DFT results

Compound  Symmetry  experimental value  Functional  Remark  Result
Ag2MgSiS4  I-42m  -  hybrid DFT (HSE06)  -  theoretical least direct gap 2.73 eV; density 3.76 g/cm³; energy above competing phases 14 meV/atom
ilmenite-type NiMnO3  -  NiMnO3 (rhombohedral, R-3): band gap = 2.2 eV (nanostructure, UV-visible absorption)  r2SCAN+U  -  theoretical least direct gap 2.43 eV
Pr2Sn2O7  Fd-3m  -  hybrid DFT (HSE06)  4f levels left out  theoretical least direct gap 4.45 eV; theoretical band gap with spin-orbit coupling 4.44 eV
Na2ZnGeO4  Pc  -  hybrid DFT (HSE06)  -  theoretical least direct gap 4.65 eV; theoretical band gap with spin-orbit coupling 4.60 eV
aluminium chloride  C2/m  -  hybrid DFT (HSE06)  -  theoretical least direct gap 6.67 eV
rhombohedral antimony(III) telluride  R-3m  band gap = 0.3 eV (rhombohedral)  hybrid DFT (HSE06)  -  theoretical least direct gap 0.43 eV; theoretical band gap with spin-orbit coupling 0.00 eV
barium bromosilicate  C2/c  -  hybrid DFT (HSE06)  -  theoretical least direct gap 5.79 eV
LiCaSb  F-43m  -  hybrid DFT (HSE06)  -  theoretical least direct gap 1.97 eV
silver niobate  Cmcm  AgNbO3 (Pbcm): band gap = 2.8 eV (polycrystal, UV-vis absorption)  hybrid DFT (HSE06)  -  theoretical least direct gap 2.36 eV
CuIn3Sb2Te2  C2  -  hybrid DFT (HSE06)  -  theoretical least direct gap 0.57 eV; theoretical band gap with spin-orbit coupling 0.40 eV
Ag3InI6  C2  -  hybrid DFT (HSE06)  -  theoretical least direct gap 2.24 eV; theoretical band gap with spin-orbit coupling 2.00 eV
CaB2C2  I4/mcm  -  HSE06+D3  -  theoretical least direct gap 1.67 eV; density 2.79 g/cm³; energy above competing phases -83 meV/atom